DFT results

PBEsol+SOC gives simple cubic Si a density of states within about 0.2 eV of the Fermi level of 0.425 states/eV per atom.
SOGGA gives Ba2CaRuSe6 (I4/m) a density of states within about 0.2 eV of the Fermi level of 0.699 states/eV per atom, a spin polarisation near the Fermi level of -13.51 % and a largest spin moment on one atom of 0.178 μB.
Experimentally, CsFeO2 (Pbca) has an ordered moment of 3.9 μB (for Fe, neutron powder diffraction). DFT (PBEsol) gives cubic CsFeO2 (remark: not the ground state) a density of states within about 0.2 eV of the Fermi level of 0.539 states/eV per atom, a spin polarisation near the Fermi level of -47.92 % and a largest spin moment on one atom of 2.229 μB.
AM05 gives Ni4Al (I4/m) a density of states within about 0.2 eV of the Fermi level of 1.353 states/eV per atom.
r²SCAN+rVV10 gives CaRuPb2O6 (R-3) (+1.5% uniaxial strain along [1-100]) a density of states within about 0.2 eV of the Fermi level of 0.205 states/eV per atom, a spin polarisation near the Fermi level of 97.85 % and a largest spin moment on one atom of 1.335 μB.
hybrid DFT (HSE06) predicts that Pu2O2Se (P-3m1) (remark: doubtful) has a density of states within about 0.2 eV of the Fermi level of 0.028 states/eV per atom and a spin polarisation near the Fermi level of 100 %.
rev-vdW-DF2 predicts that Hf2Pt3Ni3 (Pmmm) has a density of states within about 0.2 eV of the Fermi level of 0.242 states/eV per atom.
DFT (PBEsol) gives Ru4Pd4Ni (I4/mmm) a density of states within about 0.2 eV of the Fermi level of 1.425 states/eV per atom.
optPBE-vdW gives Cu3Ag2In (C2) a density of states within about 0.2 eV of the Fermi level of 0.301 states/eV per atom.
SOGGA gives RuMo4Ni (P3m1) a density of states within about 0.2 eV of the Fermi level of 0.948 states/eV per atom.
M06-SX gives Ir3PtAl4 (P2/m) a density of states within about 0.2 eV of the Fermi level of 0.231 states/eV per atom.
DFT (PBEsol) predicts that Sc2TiCu (P4/mmm) (uniaxial strain ε = -0.5% along [001]) has a density of states within about 0.2 eV of the Fermi level of 1.104 states/eV per atom, a mean Fermi velocity of 2.513 10⁵ m/s, an energy relative to the unstrained cell of 0.045 meV/atom and a uniaxial stress, positive in tension of -0.290 GPa.
DFT (r2SCAN) gives V2IrNi2Si4 (P3m1) (+2% uniaxial strain along [0001]) a density of states within about 0.2 eV of the Fermi level of 0.368 states/eV per atom, a spin polarisation near the Fermi level of 43.37 % and a largest spin moment on one atom of 1.169 μB.
hybrid DFT (HSE06) predicts that LaScSb (I4/mmm) has a density of states within about 0.2 eV of the Fermi level of 0.930 states/eV per atom.
DFT (PBEsol) predicts that Nb3P2 (P4/mbm) (at the lattice parameters of Nb3B2) has a density of states within about 0.2 eV of the Fermi level of 0.530 states/eV per atom.
AM05 predicts that GaBi (I4/m) has a density of states within about 0.2 eV of the Fermi level of 0.487 states/eV per atom.
DFT (r2SCAN) predicts that Sr2CoGe (R3m) (uniaxial strain ε = -1% along [0001]) has a density of states within about 0.2 eV of the Fermi level of 1.002 states/eV per atom, an energy relative to the unstrained cell of 0.459 meV/atom and a uniaxial stress, positive in tension of -0.441 GPa.
DFT (LDA) gives CuPTe3 (Cmc21) (at the lattice parameters of CuAsTe3) a density of states within about 0.2 eV of the Fermi level of 0.128 states/eV per atom.
r²SCAN+rVV10 predicts that CrP2Se6 (R3) ((0001) biaxial strain, ε = +1.5%) has a density of states within about 0.2 eV of the Fermi level of 0.488 states/eV per atom, a spin polarisation near the Fermi level of 89.84 %, a largest spin moment on one atom of 2.939 μB, an energy relative to the unstrained cell of 2.976 meV/atom and a mean in-plane stress, positive in tension of 1.273 GPa.
r²SCAN-L gives Ti2PtSe6 (C2/m) (at 6 GPa) a density of states within about 0.2 eV of the Fermi level of 0.159 states/eV per atom.
MS-B86bl gives Ru4Co (Immm) a density of states within about 0.2 eV of the Fermi level of 1.051 states/eV per atom.
WC gives TiMo5 (Cmmm) (on the lattice of HfMo5) a density of states within about 0.2 eV of the Fermi level of 0.503 states/eV per atom.
LDA (VWN) gives ScPd5Al4 (P4/mmm) a density of states within about 0.2 eV of the Fermi level of 0.444 states/eV per atom.
DFT (PBEsol) predicts that Ti3Si5Ge (C2) (-2.25% [100] uniaxial strain, lateral dimensions fixed) has a density of states within about 0.2 eV of the Fermi level of 0.414 states/eV per atom, an energy relative to the unstrained cell of 7.579 meV/atom and a uniaxial stress, positive in tension of -7.913 GPa.
rSCAN predicts that delta′-Ti2N (I41/amd) (uniaxial strain ε = +2.4% along [001]) has a density of states within about 0.2 eV of the Fermi level of 0.405 states/eV per atom.
WC gives Ti3Cu (Pm-3m) a density of states within about 0.2 eV of the Fermi level of 1.670 states/eV per atom and a mean Fermi velocity of 1.658 10⁵ m/s.
hybrid DFT (HSE06) predicts that Al (Fm-3m) has a density of states within about 0.2 eV of the Fermi level of 0.349 states/eV per atom and a mean Fermi velocity of 15.95 10⁵ m/s.
DFT (PBEsol) gives W2CrMn3 (R-3m) a density of states within about 0.2 eV of the Fermi level of 1.397 states/eV per atom, a spin polarisation near the Fermi level of -3.75 % and a largest spin moment on one atom of 0.154 μB.
DFT (PBEsol) predicts that Ru4CoAu4 (I4/mmm) ((100) biaxial strain, ε = -3.6%) has a density of states within about 0.2 eV of the Fermi level of 1.143 states/eV per atom, a spin polarisation near the Fermi level of -22.71 %, a largest spin moment on one atom of 1.848 μB, an energy relative to the unstrained cell of 37.72 meV/atom and a mean in-plane stress, positive in tension of -10.57 GPa.
DFT (r2SCAN) gives CaLa2Ag6 (P6/mmm) (-2.4% [11-20] uniaxial strain, lateral dimensions fixed) a density of states within about 0.2 eV of the Fermi level of 0.693 states/eV per atom, an energy relative to the unstrained cell of 4.242 meV/atom and a uniaxial stress, positive in tension of -2.479 GPa.
DFT (PBEsol) predicts that Ni3Cu2Ga (Cmmm) has a density of states within about 0.2 eV of the Fermi level of 0.562 states/eV per atom.
rVV10 gives Ti2ZrSe2Te4 (P3m1) a density of states within about 0.2 eV of the Fermi level of 0.713 states/eV per atom.